Compound	Space group	Case	Functional	Remark	Result	experiment
orthorhombic PtSi	-	-	GGA-PBEsol	-	mean atomic volume 15 A^3/atom	volume 14.79 Å³/atom (diffraction)
CuMg3Pd (100)	Cmcm	8.9 Å slab	HSE	-	work function φ 3.9 eV	-
AlIr2Zn	P4/mmm	-	HSE	-	mean atomic volume 13 A^3/atom	-
PdZn5	Cmmm	-	AM05	-	calculated band gap 0.0 eV	-
CaNi3Sb2	C2/m	(100) surface, 7.1 Å film	LDA	doubtful: it includes the strain energy of another functional's geometry	specific surface energy 1.3 J/m^2	-
B-Ta2O5	C2/c	(001) surface, 13.4 Å film	LDA	doubtful: it includes the strain energy of another functional's geometry	specific surface energy 1.9 J/m^2	-
BeHgTe3Zn (010)	Imm2	6.4 Å slab	MS1	doubtful: it includes the strain energy of another functional's geometry	specific surface energy 0.3 J/m^2	-
PtSe2Te2Zr	P3m1	As_Se center (next to 3 Zr), 1-in-8 replacement	HSE06+D3(BJ)	-	substitutional energy 1.3 eV	-
Mg2AuAg	P4/mmm	Ca substituting for Mg, 1 in 16	GGA-PBEsol	-	density of states within about 0.4 eV of the Fermi energy 0.294 states/eV per atom	-
Au5Pt4 (110)	I4/mmm	6.0 Å slab	GGA-PBEsol	-	work function φ 5.7 eV	-
Al2MnV	-	thin film exposing the (110) face, thickness of about 12 Å, with substitution of the outermost Al by Si	r²SCAN	doubtful	density of states within about 0.2 eV of the Fermi energy 0.372 states/eV per atom; near-EF spin polarization -20.10 %; highest spin magnetic moment among all atomic sites 3.317 μ_B	-
As2BaRu2	-	thin film exposing the (101) face, ≈8-Å-thick layer with the outermost As substituted by Bi, indices in the ordered crystal's lattice basis	BLYP	-	work function φ 3.9 eV	-
Au2Ge2Sr	Cmme	-	HSE	-	density of states within about 0.4 eV of the Fermi energy 0.335 states/eV per atom	-
Sc5Si2Te	Fmmm	Se substituting for Te, 1 in 4	r2SCAN+SOC	-	density of states within about 0.4 eV of the Fermi energy 1.149 states/eV per atom	-
NbW3 (110)	Fm-3m	9.0 Å slab	HSE12s+SOC	doubtful: it includes the strain energy of another functional's geometry	specific surface energy 3.5 J/m^2	-
RhSnZr6	Pm-3	Au_Rh center, 1-in-4 replacement	HSE	doubtful: it includes the strain energy of another functional's geometry	substitutional energy -0.2 eV	-
Au3InSc2	P-3m1	Au_In[0] center, 36-atom cell, μi = μi(pure element)	HSE	doubtful: it includes the strain energy of another functional's geometry	formation energy 0.3 eV	-
AsMgNi5P	C2/c	-	r²SCAN	-	E_form -0.4 eV per atom	-
stannite Cu2ZnGeSe4	I-42m	P substituting for Se, 1 in 16	HSE	-	calculated width of the largest electronic gap close to EF 0.663 eV; calculated HOMO-LUMO gap 0.000 eV	undoped Cu2ZnGeSe4 (phase not stated): band gap 1.6 eV (direct)
Al2As5GaIn2	I-4m2	Vac_As[0] center (next to 2 Ga and 2 In), cell size N_atoms = 50	GGA-PBEsol	doubtful	total magnetic moment per cell 0.448 μ_B; highest spin magnetic moment among all atomic sites 0.040 μ_B	-
IrPSb (010)	P2_1/c	12.3 Å slab	TPSS	-	ionization potential (IP) 4.8 eV	-
AlAsGaSb (010)	Pmm2	14.6 Å slab	HISS	-	ionization potential (IP) 5.3 eV	-
As2CaCo4	-	thin film exposing the (100) face, ≈14-Å-thick layer with the outermost As substituted by P, indices in the ordered crystal's lattice basis	PBEsol+DMFT	-	largest screened d-shell local moment in the paramagnetic phase 0.859 μ_B; largest instantaneous d-shell moment m_inst 1.575 μ_B; m*/m_band 1.770	-
LiNbO3-type MgTiO3	R3c	Ce substituting for Ti, 1 in 14	HSE	-	calculated width of the largest electronic gap close to EF 4.453 eV; calculated HOMO-LUMO gap 4.453 eV	undoped MgTiO3 (R-3): band gap 3.7 eV (298 K)
Cr4MoNb	F-43m	vanadium-for-Mo substitution, 1-in-4 replacement	r²SCAN	-	a-axis length 6.830 Å; mean distance between the dopant and its 16 nearest neighbours 2.850 Å; ΔV/V (per-atom volumes) -0.501 %	-
CaAg2	Imma	neutral Ca vacancy, 24-atom cell	HSE12	-	density of states within about 0.4 eV of the Fermi energy 0.301 states/eV per atom	-
NTaW (11-20)	P3m1	4.6 Å slab	GGA-PBEsol	-	density of states within about 0.2 eV of the Fermi energy 0.920 states/eV per atom	-
Mo3Se6Te2V	Cm	W_Mo center (next to 6 Se), 1-in-6 replacement	r2SCAN+D3(BJ)	-	a-axis length 6.724 Å; cell parameter along the b axis 26.50 Å; lattice parameter c 3.360 Å; mean distance between the dopant and its 6 nearest neighbours 2.525 Å; ΔV/V (per-atom volumes) 0.198 %	-
AsRh	-	thin film exposing the (100) face, around 11 Å in thickness	SOGGA	-	density of states within about 0.2 eV of the Fermi energy 0.610 states/eV per atom	-
Cu2Pt (11-20)	P-3m1	4.0 Å slab	r2SCAN+SOC	-	calculated band gap 0.0 eV	-
Sn2SrTe3 (110)	Pmc2_1	12.1 Å slab	r²SCAN	-	ionization potential (IP) 4.6 eV	-
Br5ClCsIrRb	Imm2	-	SCAN+rVV10	doubtful: it includes the strain energy of another functional's geometry	energy of mixing ΔE_mix (reference states: Cs2IrClBr5 and Rb2IrClBr5, both in space group I4mm) -2.895 meV/atom	-